| crystal | space group | system | functional | remark | highest optical phonon frequency at Γ [cm-1] | experiment |
|---|---|---|---|---|---|---|
| Ga₂CuGeN₄ | P6̄m2, no. 187 | - | PET-MAD-S 1.6 (machine-learned potential) | without LO-TO splitting | 716 | - |
| AlTa | P4/mmm, no. 123 | - | PBEsol | without LO-TO splitting | 303 | - |
| Al₂PtIr | P4/mmm, no. 123 | (001) plane strained biaxially by +3%, remaining dimensions unchanged | PBE | without LO-TO splitting | 346 | - |
| GaYN₂ | R3̄m, no. 166 | in the unit cell of YInN₂ | PBEsol | without LO-TO splitting | 496 | - |
| AlInSb₂ | P4̄m2, no. 115 | external pressure of 2 GPa | PBE | without LO-TO splitting | 316 | - |
| rutile (TiO₂) | - | (001) plane strained biaxially by +1%, remaining dimensions unchanged | r2SCAN | without LO-TO splitting | 787 | unstrained TiO2 (rutile, P42/mnm): highest zone-centre phonon 826 cm⁻¹ (Raman) |
| Ga₂Pd₃Ti₃B | Amm2, no. 38 | - | PET-OMat-S (machine-learned potential) | without LO-TO splitting | 470 | - |
| Pt₃FePd₄ | I4/mmm, no. 139 | - | EAM (force field) | without LO-TO splitting | 231 | - |
| AlRu₂Nb | P4/mmm, no. 123 | - | PET-OMAD-S (machine-learned potential) | without LO-TO splitting | 378 | - |
| NbSi₃CGe₃ | R3m, no. 160 | - | PET-OMat-S (machine-learned potential) | without LO-TO splitting | 734 | - |
| GaInTe₂ | R3m, no. 160 | - | PET-OMAD-S+D3(BJ) (machine-learned potential) | without LO-TO splitting | 248 | - |
| ZnMgO₂ | R3m, no. 160 | (0001) plane strained biaxially by +3%, remaining dimensions unchanged | PBE | without LO-TO splitting | 496 | - |
| NiTiHfSi₂ | I4̄m2, no. 119 | - | SevenNet-l3i5 (machine-learned potential) | without LO-TO splitting | 492 | - |
| Hg₃Mg₂SeTe₄ | R3m, no. 160 | - | PET-OMAD-S+D3(BJ) (machine-learned potential) | without LO-TO splitting | 302 | - |
| Ag₃SbSe₃ | R3c, no. 161 | - | PET-OMat-S+D3(BJ) (machine-learned potential) | without LO-TO splitting | 234 | - |
| BaSrHfPbO6 | F-43m | - | PBEsol | without LO-TO splitting | 786 | - |
| In₂Ca | Fd3̄m, no. 227 | - | PET-OMat-S (machine-learned potential) | without LO-TO splitting | 171 | - |
| InGa₃Sb₄ | R3m, no. 160 | - | PET-OMat-S (machine-learned potential) | without LO-TO splitting | 206 | - |
| MgSe₂O₅ | C2/c, no. 15 | - | PBEsol | without LO-TO splitting | 851 | - |
| rocksalt CdO | - | uniaxially strained by -0.8% along [110] | PBE | without LO-TO splitting | 243 | unstrained CdO (rocksalt, Fm-3m): highest zone-centre phonon 262 cm⁻¹ (infrared measurements) |
| InSc₂YN₄ | P4mm, no. 99 | (001) in-plane biaxial strain of -1.5% | PBEsol | without LO-TO splitting | 596 | - |
| CdPbH3F3 | Pmmm | - | SevenNet-l3i5 (machine-learned potential) | without LO-TO splitting | 1109 | - |
| InBNAs | P-6m2 | - | LDA | without LO-TO splitting | 745 | - |
| MnHg | Pm-3m | on the lattice of MnPd | PBE | without LO-TO splitting | 214 | - |